Simulation summary

* KB3S5 (P1), +2.4% uniaxial strain along [010]: GW (G0W0 from HSE06) calculated Eg 4.75 eV
* Ca₂S₃O₃ (C2, no. 5): DFT (LDA) (remark: doubtful: the cell and its end members may not have kept one structure) enthalpy of mixing ΔH_mix from the Aea2 end members CaO₃ and CaS₃ -212.1 meV per atom
* CSi₃ (P6̄m2, no. 187), under biaxial strain of +2.25% in the (0001) plane, other dimensions fixed: DFT-PBEsol N(E) within ~0.2 eV of EF 0.178 states/eV per atom, energy relative to the unstrained structure 8.279 meV per atom, average in-plane stress (tensile positive) 4.052 GPa
* Zr2TiC3 (Immm): DFT-r2SCAN heat of formation -0.99 eV per atom
* VAgSi₂ (P4/mmm, no. 123): DFT-r2SCAN ρλ figure of merit for c-axis transport 35.21 10⁻¹⁶ Ω m²
* Sc₂O₂Se (P3̄m1, no. 164): DFT-PBEsol mh* (harmonic average over directions) 0.450 m_e, G_Hill 75.11 GPa, modulus of elasticity (Hill average) 190.7 GPa, C11 225.0 GPa, C12 96.42 GPa
* IrSi₂ (Pnnm, no. 58): DFT-r2SCAN crystallographic density Dx 8.832 g/cm^3, avg. NN distance rNN 2.410 Å, cell parameter a 5.711 Å, lattice constant b 5.795 Å, length of lattice vector c 2.823 Å, average of the 8 shortest interatomic distances from the Ir site 2.528 Å
* NbVRh₄Sn₂ (Cmmm, no. 65): DFT-HSE06 (remark: not the ground state) net magnetization 0.27 Bohr magnetons per atom
* rock-salt ZrN (Fm-3m), -1.6% biaxial strain in the (111) plane: DFT-r2SCAN (remark: without LO-TO splitting) highest Γ-point phonon frequency 506 1/cm
* germanium disulfide (I4̄2d, no. 122), (001) plane strained biaxially by +3%: DFT-PBEsol (remark: without LO-TO splitting) highest Γ-point phonon frequency 403 1/cm
* dititanium nitride (P3̄1m, no. 162): DFT-PBEsol average volume per atom 11.9 Å³ per atom [lab value: Ti2N (I41/amd): volume = 12.58 Å³/atom (diffraction)]
* Na₂AcYS₄ (P2/m, no. 10), pressure: 3 GPa: PET-MAD-S 1.6 (machine-learned potential) average volume per atom 23.3 Å³ per atom